DFT results

monoclinic BiNaO$_{2}$ in #15, temperature: 300, grain: 20, mass of: Na, mass: 3.0 by Boltzmann equation in r²SCAN, with Na's mass set to 3 → mean width of the phonons, as a share of their frequency, at 300 K by the Boltzmann equation in r2SCAN, with one element's mass changed 9.55 %
trigonal Bi$_{2}$LaMg$_{2}$ in #164, (10$\bar{1}$1) surface plane by r2SCAN meta-GGA → work function 3.05 eV
Ba5Ta4O15 in P-3m1 by G0W0 from r²SCAN → complexity factor of the electrons by G0W0 1.5, electron mass by G0W0, in the lightest direction 0.80 mₑ, assured complexity factor of the electrons by G0W0 1.5, assured density-of-states mass of the electrons by G0W0 1.58 mₑ
Mg4VO5 in I4/m by r²SCAN+U (remark: without scattering by spins) → lattice thermal conductivity along a at 300 K by the Boltzmann equation in r2SCAN+U 33.13 W/(m K), lattice thermal conductivity along b at 300 K by the Boltzmann equation in r2SCAN+U 33.13 W/(m K), lattice thermal conductivity along c at 300 K by the Boltzmann equation in r2SCAN+U 34.48 W/(m K), lattice thermal conductivity in its best direction at 300 K by the Boltzmann equation in r2SCAN+U 34.48 W/(m K), mean lattice thermal conductivity with one isotope of each element at 300 K by the Boltzmann equation in r2SCAN+U 35.34 W/(m K)
tetragonal MgNa$_{2}$SnTe$_{4}$ in #121, (1 1 0) surface plane by r²SCAN+rVV10 → surface energy 0.26 J/m²
Y3Se2S in Immm, (103) surface by r²SCAN+rVV10 → work function 2.62 eV
MgCu₂SiTe₄ in I4̄2m, No. 121, temperature: 300, bands: hse06, carriers: electrons, doping: 19 by r²SCAN's bands fitted to HSE06's (with spin-orbit coupling) → band gap of the bands used, in HSE06 with spin-orbit coupling 1.45 eV
tetragonal ordered In$_{0.5}$Al$_{0.5}$Sb in #115 by G0W0 from r²SCAN → electrons' onset of fast impact ionisation by G0W0 4.58 eV, calculated band gap by G0W0, as the ionisation rates use it 1.32 eV, holes' onset of fast impact ionisation by G0W0 4.5 eV, lifetime of electrons 15 eV above the conduction bottom by G0W0 0.44 fs
tetragonal Al$_{4}$CdSSb$_{4}$ in #82 by r2SCAN meta-GGA → formation energy -0.33 eV per atom
cubic CoSSb in #198 by HSE06 with spin-orbit coupling where it matters, averaged at 300 K, over all directions → mean hole mass in HSE06 0.414 mₑ
orthorhombic CrO$_{3}$Tl in #62 by a learned potential, harmonic, on a structure that the potential relaxed and DFT didn't → lowest optical phonon at Γ (negative if imaginary) by a learned potential 73 cm⁻¹, highest phonon at Γ without the LO shift by a learned potential 670 cm⁻¹, lowest phonon among the waves that double the cell (negative if imaginary) by a learned potential 60 cm⁻¹, most imaginary phonon (negative, or 0 if there is none) by a learned potential 0 cm⁻¹, top of the phonon spectrum by a learned potential 677 cm⁻¹, mean phonon frequency by a learned potential 346 cm⁻¹
tetragonal Ga$_{3}$Mg$_{5}$Rb$_{2}$ in #139 by r2SCAN meta-GGA → density 3.02 g/cm³, energy above competing phases 47 meV/atom, cohesive energy 1.95 eV/atom, states at Fermi level 0.51 per eV per atom
orthorhombic GaO$_{6}$Y$_{3}$ in #36 by HSE06 hybrid DFT → calculated least direct gap 5.60 eV, calculated band gap with spin-orbit coupling 5.48 eV, density 5.44 g/cm³, energy above competing phases 6 meV/atom [expt.: band gap = 5.49 eV (powder, UV-visible absorption)]
CuMn2O4 in P4332, temperature: 300 by Boltzmann equation in r²SCAN+U (remark: without scattering by spins) → mean lattice thermal conductivity in r2SCAN+U at 300 K 5.43 W/(m K), lattice thermal conductivity in its worst direction at 300 K by the Boltzmann equation in r2SCAN+U 5.43 W/(m K), ratio of the best direction's lattice thermal conductivity to the worst's at 300 K by the Boltzmann equation in r2SCAN+U 1.00
HfNb3C4 in Cmmm by r2SCAN meta-GGA → net magnetic moment 0.00 μB per atom
orthorhombic K$_{2}$O$_{2}$Pt in #71 by AMSET without the carriers' screening of phonons (r²SCAN's bands fitted to HSE06's, with spin-orbit coupling) → mobility of holes at 600 K by AMSET 1 cm²/(V s), peak power factor with holes at 600 K by AMSET 3.1 μW/(cm K²), Seebeck coefficient with 10¹⁹ holes per cm³ at 600 K by AMSET 546 μV/K, peak figure of merit with holes at 600 K for an assumed lattice 0.17, mobility of holes at 600 K by AMSET along the second-best axis 0.0 cm²/(V s), rate at which polar phonons scatter holes in the pure crystal at 600 K 885.7 per ps